With r2SCAN, we obtain for Al₁₈Ti₆VZn₃ [R3̄, rhombohedral] a ρ of 3.98 g/cm^3, a cohesive energy Ec of 4.02 eV/atom and a density of states at the Fermi level of 0.455 per eV per atom.

Calculations on Ca2DyTaO6 [R3] with r2SCAN yield a ρ of 6.32 g/cm^3 and an energy above the convex hull of competing phases of 17 meV/atom.

With r2SCAN+rVV10, we obtain for KYHgTe3 [Cmcm] a total magnetic moment per atom of 0.0 μB/atom.

With r2SCAN, we obtain for a H interstitial defect in As₃Hf₂Si [P4̄m2, tetragonal] a binding energy of a single interstitial H atom of -0.59 eV, a V(host + one H atom) − V(host) of 4.5 Å3 and a change in total magnetic moment of the cell on adding one H atom of 0.00 Bohr magnetons.

With r2SCAN, we obtain for In₄Pt₂Y₅(100) [Pbam, orthorhombic] a work function Φ of 3.5 eV.

Calculations on FeNi₁₉O₂₀ [C2/c, monoclinic] (gap: HSE06, wavelength: 589, thickness: 500) with an independent-particle absorption spectrum (r2SCAN+U, shifted to HSE06's gap) yield a computed optical absorption edge minus bandgap of 1.46 eV, a RI at 589 nm of 2.33 and a Δn at 589 nm of 0.003.

Calculations on Mo₃₆N₁₉ [Cm, monoclinic] with r2SCAN yield a total magnetic moment per atom of 0.0 μB/atom.

Calculations on Mo₄PoTe₇ [P3̄m1, trigonal] with r2SCAN+rVV10 yield a ρ of 7.89 g/cm^3, an energy above the convex hull of competing phases of 12 meV/atom and a cohesive energy Ec of 3.90 eV/atom.

Calculations on H₄LiY [Pban, orthorhombic] with HSEsol yield a V/N of 11 Å3/atom.

With PET-MAD, on structures that it relaxed and DFT didn't, we obtain for ordered Hf₀.₅Zr₀.₅O₂(114) [I4₁/a, tetragonal] (remark: on (114), next to O and Zr) a H₂ dissociation barrier starting from the gas-phase molecule, with energies and relaxed structures from a machine-learned interatomic potential of 0.63 eV, a MLIP transition-state energy for H₂ dissociation on MLIP-relaxed structures of 0.63 eV and a H₂ dissociation final-state energy EFS (adjacent fragments, ML potential energies and geometries) of 0.56 eV.

Calculations on the (110) surface of TlAg15Mg8Ge8Se32 [P-4] with r2SCAN (remark: may be polar) yield a surface energy of 0.4 J m⁻².

Calculations on Ba2Nb2O5N [Pm] with r2SCAN yield a heat of formation of -2.9 eV/atom.

With r2SCAN, we obtain for KCr27S42 [P-3] a heat of formation of -1.0 eV/atom.

Calculations on Sc2ZrGa [P4/mmm] with r2SCAN yield a V/N of 21 Å3/atom.

With r2SCAN+rVV10, we obtain for Al₂GeSe₄ [R3̄m, rhombohedral] a V/N of 25 Å3/atom.

Calculations on B₆MoO₁₂ [R3̄, rhombohedral] with r2SCAN+rVV10 yield a ρ of 2.48 g/cm^3 and a cohesive energy Ec of 6.48 eV/atom.

Calculations on AlC₃Cr₂Ti₂ MAX phase with r2SCAN yield a ρ of 4.96 g/cm^3, an energy above the convex hull of competing phases of -2 meV/atom and a density of states at the Fermi level of 0.20 per eV per atom.

With r2SCAN, we obtain for BeSi₃Zr₃ [Cmcm, orthorhombic] a ρ of 5.30 g/cm^3, an energy above the convex hull of competing phases of 69 meV/atom, a cohesive energy Ec of 5.81 eV/atom and a density of states at the Fermi level of 0.19 per eV per atom.

Calculations on beryllium diphosphide [C2/c, monoclinic] with HSE06 yield a computed band gap of 1.6 eV.

With r2SCAN, we obtain for CuFeS2 [Pmc21] a rigidity modulus of 27 GPa and a Young modulus of 72 GPa. In the lab, CuFeS2 (tetragonal chalcopyrite, I-42d) shows a shear modulus of 26.94 GPa (ceramic, 300 K, derived from ultrasonic sound velocities) and a Young's modulus of 69.9 GPa (ceramic, 300 K, derived from ultrasonic sound velocities).

With G₀W₀@r2SCAN (with r2SCAN's spin-orbit coupling added), we obtain for Ge₈HfSe₂₄Si₃ [P1, triclinic] a computed G0W0+SOC direct band gap of 2.59 eV and a smallest vertical gap minus band gap by single-shot GW including spin-orbit effects of 0.10 eV.

Calculations on BaBi₄Hf₄O₁₈Rb₆ [P2/m, monoclinic] with r2SCAN yield a total magnetic moment per atom of 0.0 μB/atom.

Calculations on CaSn2O4 [Imma] with r2SCAN yield a V/N of 15 Å3/atom.

Calculations on Cs₂F₄Sn [Fmm2, orthorhombic] with r2SCAN yield a heat of formation of -2.7 eV/atom.